formula	space group	system	method	cell volume per atom [Å^3/atom]	measured
NbWMo	#107	-	PBEsol	16	-
Co2InSb	P21	-1.5% uniaxial strain along [001]	PET-MAD-S 1.6 (machine-learned potential)	15	-
InCuOTe	#25	at 1 GPa	PET-OMAD-S (machine-learned potential)	20	-
SrAg4PSb	R3m	-1% biaxial strain in the (0001) plane	PBEsol	21	-
GaBNSb	#160	-	PET-MAD-S 1.6 (machine-learned potential)	15	-
rock-salt CdTe	Fm-3m	-	PET-MAD-S 1.6 (machine-learned potential)	28	CdTe (F-43m): volume 34.01 Å³/atom (diffraction)
CdZnTe₂	#166	-	PET-OMAD-S (machine-learned potential)	25	-
Li₂CuO₂	#71	-	PBEsol	10	volume 9.85 Å³/atom (diffraction)
ZnSnO₃	#155	-1.2% biaxial strain in the (0001) plane	PBE	12	-
Pb₄SeSTe₂	#123	-	PBEsol	30	-
SiC₄	#160	+2% biaxial strain in the (0001) plane	MACE-MPA-0 (machine-learned potential)	8	-
Cd2SeTe	P3m1	-	PBEsol	31	-
PtNi₃Si₄	#26	+2% uniaxial strain along [100]	SevenNet-l3i5 (machine-learned potential)	13	-
PbZrO3	Pnma	-	PBEsol	14	PbZrO3 (Pbam): volume 14.25 Å³/atom (300 K, diffraction)
Bi6Te5Se	P3m1	-	GFN1-xTB (tight binding)	30	-
HfTiSe₄	#141	-	r²SCAN	26	-